Computed values

Mo1 S4 Zr1 [P-6m2] by LDA (remark: doubtful: it includes the strain energy of another functional's geometry) -> formation energy per atom -1.22 eV atom⁻¹
Ge2 Nb1 Si6 W3 [Cm] by PBEsol -> formation energy per atom -0.38 eV atom⁻¹
MoW2S9 [Cmmm] by PBE -> formation energy per atom -0.06 eV atom⁻¹
ordered Ag3P0.5As0.5 [P4/mmm] by PBE -> formation energy per atom 0.12 eV atom⁻¹
ordered In0.5Al0.5Sb [R3m] by rSCAN (remark: doubtful: it includes the strain energy of another functional's geometry) -> formation energy per atom -0.24 eV atom⁻¹
Al2 Ga1 O6 Sc1 [R3] by PBEsol -> formation energy per atom -2.94 eV atom⁻¹
O6 Pb1 Sn2 Sr1 [I-42m] by PBEsol -> formation energy per atom -1.92 eV atom⁻¹
GeHf2N4 [Pm] by PBEsol -> formation energy per atom -1.01 eV atom⁻¹
cubic NaMgF3 by PBE+D3(BJ) -> formation energy per atom -3.26 eV atom⁻¹; vs experiment: NaMgF3 (Pnma): formation enthalpy -1716 kJ/mol (298 K)
Cr2 F5 [C2/c], magnetic ordering: ferromagnetic by r2SCAN (remark: doubtful: it includes the strain energy of another functional's geometry) -> formation energy per atom -2.92 eV atom⁻¹
Al2 Bi1 La1 O6 [Fm-3m] by AM05 (remark: doubtful: it includes the strain energy of another functional's geometry) -> formation energy per atom -2.73 eV atom⁻¹
Sr4VMn2O10 [I4/mmm] by PBE+U -> formation energy per atom -2.73 eV atom⁻¹
Co2 Ni3 Si10 [I4/mmm] by SevenNet-l3i5 (machine-learned potential) -> formation energy per atom -0.42 eV atom⁻¹
HfSi2O6 [C222] by PBE -> formation energy per atom -2.98 eV atom⁻¹
L10 CoPt by LAK -> formation energy per atom -0.23 eV atom⁻¹
As1 I1 Zn2 [R-3m] by PBE -> formation energy per atom -0.17 eV atom⁻¹
Hf1 O4 Si1 [F-43m] by SevenNet-0+D3(BJ) (machine-learned potential) -> formation energy per atom -3.08 eV atom⁻¹; vs experiment: Hf1 O4 Si1 (hafnon (zircon structure), I41/amd): formation enthalpy -2050.6 kJ/mol (298 K, drop solution calorimetry)
Nb1 Si6 V2 [C222] by PBE (remark: doubtful: it includes the strain energy of another functional's geometry) -> formation energy per atom -0.49 eV atom⁻¹
Br2 Mn1 Sb2 V1 [Pm] by SevenNet-0 (machine-learned potential) (remark: doubtful: it relaxed to a cell whose proportions differ from the given one's by over 8%) -> formation energy per atom -0.28 eV atom⁻¹
ordered Mg0.5Cd0.5GeO3 [R3] by PBE -> formation energy per atom -1.77 eV atom⁻¹
SnZnO2 [P4mm] by r2SCAN (remark: doubtful: it includes the strain energy of another functional's geometry) -> formation energy per atom -1.24 eV atom⁻¹
TaTi2Al6 [C222] by PBEsol -> formation energy per atom -0.11 eV atom⁻¹
Al3 As4 B5 N4 [Cm] by PBE -> formation energy per atom -0.23 eV atom⁻¹
Au2 Ge1 K2 Se4 [Fddd] by PBEsol (remark: doubtful: it includes the strain energy of another functional's geometry) -> formation energy per atom -0.58 eV atom⁻¹
ordered CdS0.5Se0.5 [P3m1] by LDA -> formation energy per atom -0.59 eV atom⁻¹
ordered Mg0.5Cd0.5CuO2 [R3m] by PBEsol -> formation energy per atom -1.10 eV atom⁻¹
GeS [F-43m] by LDA -> formation energy per atom 0.04 eV atom⁻¹; vs experiment: GeS (Pnma): formation enthalpy -69 kJ/mol (298 K)
anatase HfO2 by r2SCAN+rVV10 (remark: doubtful: it includes the strain energy of another functional's geometry) -> formation energy per atom -3.93 eV atom⁻¹; vs experiment: HfO2 (phase not stated): formation enthalpy -3.849 eV/atom (298 K)
Ag1 N1 O3 [R-3c] by PBE+D3(BJ) (remark: doubtful: it includes the strain energy of another functional's geometry) -> formation energy per atom -0.27 eV atom⁻¹; vs experiment: Ag1 N1 O3 (Pbca): formation enthalpy -124.4 kJ/mol (298 K)
As2 Mg1 O6 [P-42_1m] by MACE-MPA-0 (machine-learned potential) -> formation energy per atom -1.59 eV atom⁻¹
ordered Sn0.25Si0.25Ge0.5 [Pm], Pm-type order, 44% pairs of dissimilar atoms by PET-MAD-S 1.6 (machine-learned potential) -> formation energy per atom 0.07 eV atom⁻¹
cubic SrTiO3 [Pm-3m] by r2SCAN+rVV10 -> formation energy per atom -3.53 eV atom⁻¹; vs experiment: formation enthalpy -1670.7 kJ/mol (cubic, 298 K)